First-principles data

monoclinic NaO$_{2}$Br [P2$_{1}$/c, monoclinic], neutral Br vacancy (VBr), 32-site supercell by HSE06 (remark: doubtful) → theoretical width of the largest electronic gap close to E$_{F}$ 1.175 eV, total spin moment per cell 0.000 μB, largest local spin magnetic moment μ$_{spin}$ 0.000 μB
tetragonal Fr$_{2}$PdF$_{4}$ [P4/mmm, tetragonal] by RS-DDH → theoretical width of the largest electronic gap close to E$_{F}$ 6.722 eV, theoretical energy gap between occupied and unoccupied states 6.722 eV
CdSnSCl2 [Cmcm] by HSE06 → theoretical width of the largest electronic gap close to E$_{F}$ 3.312 eV, theoretical energy gap between occupied and unoccupied states 3.312 eV; vs experimental value: CdSnSCl2 (orthorhombic): band gap 2.87 eV
monoclinic indium orthoniobate [P2/c, monoclinic], In-site Se (SeIn), 1/4 substitution by HSE12 (remark: doubtful) → theoretical width of the largest electronic gap close to E$_{F}$ 2.335 eV
trigonal Zr$_{3}$Si$_{5}$C$_{8}$ [P3m1, trigonal] by HSE06 → theoretical width of the largest electronic gap close to E$_{F}$ 1.440 eV, theoretical energy gap between occupied and unoccupied states 1.440 eV
orthorhombic TiSi$_{3}$O$_{8}$ [Pmmm, orthorhombic], neutral Si vacancy (VSi) (site 1 of 3), 36-site supercell by DD-RSH-CAM (remark: doubtful) → theoretical width of the largest electronic gap close to E$_{F}$ 3.074 eV
oxide argyrodite Li$_{6}$PO$_{5}$Br, neutral native Li interstitial (Li$_\text{i}$), 52-site supercell by HSE06 (remark: doubtful: the moment doesn't fit the electron count, so bands are partly filled on this k-mesh) → theoretical width of the largest electronic gap close to E$_{F}$ 6.579 eV, theoretical energy gap between occupied and unoccupied states 0.000 eV, total spin moment per cell 0.750 μB, largest local spin magnetic moment μ$_{spin}$ 0.007 μB
AgCNS [C2/c] by HISS (remark: doubtful: it relaxed to a cell whose proportions differ from the given one's by over 8%) → theoretical width of the largest electronic gap close to E$_{F}$ 4.154 eV, theoretical energy gap between occupied and unoccupied states 4.154 eV; vs experimental value: AgCNS (C2/c): band gap 3.4 eV (powder, nanostructure, diffuse reflectance)
monoclinic HfAsO$_{4}$F [C2/m, monoclinic], neutral native As interstitial (As$_\text{i}$), 28-site supercell by B3LYP → theoretical width of the largest electronic gap close to E$_{F}$ 2.176 eV, theoretical energy gap between occupied and unoccupied states 2.176 eV, total spin moment per cell 1 μB, largest local spin magnetic moment μ$_{spin}$ 0.203 μB
monoclinic Zn$_{7}$S$_{5}$Te$_{2}$ [Cm, monoclinic], Te-site I (ITe) (site 2 of 2), x_I = 16.7% by HSE06 → theoretical width of the largest electronic gap close to E$_{F}$ 1.909 eV, theoretical energy gap between occupied and unoccupied states 0.000 eV
Cs2KRhF6 [Fm-3m], Na substituting for K, 1 in 4 by HSE06 → theoretical width of the largest electronic gap close to E$_{F}$ 4.220 eV, theoretical energy gap between occupied and unoccupied states 4.220 eV
H6AsNO4 [I-42d], C substituting for N, 1 in 4 by HSE06 (remark: doubtful: the cell's symmetry or starting geometry may have kept it from a lower structure) → theoretical width of the largest electronic gap close to E$_{F}$ 5.129 eV, theoretical energy gap between occupied and unoccupied states 0.000 eV, largest local spin magnetic moment μ$_{spin}$ 0.221 μB
tetragonal Li$_{2}$CuAsS$_{4}$ [I$\bar{4}$2m, tetragonal], Li-site Zn (ZnLi), 1/8 substitution by HSE06 → theoretical width of the largest electronic gap close to E$_{F}$ 1.504 eV, theoretical energy gap between occupied and unoccupied states 0.000 eV
trigonal Ga$_{3}$Al$_{3}$P$_{4}$As$_{2}$ [P3m1, trigonal], neutral Ga vacancy (VGa) (site 1 of 3), 48-site supercell by optB88-vdW (remark: doubtful) → theoretical width of the largest electronic gap close to E$_{F}$ 1.047 eV
monoclinic GaAl$_{4}$NAs$_{4}$ [Cm, monoclinic], Al-site Be (BeAl) (site 1 of 4), x_Be = 8.33% by HSE06 → theoretical width of the largest electronic gap close to E$_{F}$ 0.856 eV, theoretical energy gap between occupied and unoccupied states 0.000 eV
Sc2GaAl3N6 [P4mm], Y substituting for Sc (site 1 of 2), 1 in 8 by r2SCAN → theoretical width of the largest electronic gap close to E$_{F}$ 1.151 eV, theoretical energy gap between occupied and unoccupied states 1.151 eV